DFT results

compound & space group & system & expt. & functional & remark & result \\
\hline
BiTeSe3 & P21/m & at 0.5 GPa & - & GGA-PBEsol & - & electronic DOS in a window of about ±0.2 eV centered on the Fermi energy 0.350 states/eV per atom \\
ε-bismuth trioxide & - & - & volume 17.62 Å³/atom (293 K, diffraction) & CHGNet 0.3.0 (machine-learned potential) & doubtful: it relaxed to a cell whose proportions differ from the given one's by over 8% & average volume per atom 20.2 Å3/atom \\
RbReO3Cl & P21/m, monoclinic & - & - & LDA & - & electronic DOS in a window of about ±0.4 eV centered on the Fermi energy 0.317 states/eV per atom; max. atomic spin moment m_s 0.000 μ_B \\
C18H10Cl2N2 & P21/c & - & a = 14.73, b = 5.803, c = 7.654 Å (single crystal, 113 K, single-crystal X-ray diffraction, on the paper's own axes) & HSE06+D3 & - & a 14.83 Å; lattice constant b 5.830 Å; unit-cell edge length c 7.948 Å; ρ 1.604 g/cm^3; average distance from each atom to its closest neighbor 1.207 Å; β (conventional cell) 101.4 deg \\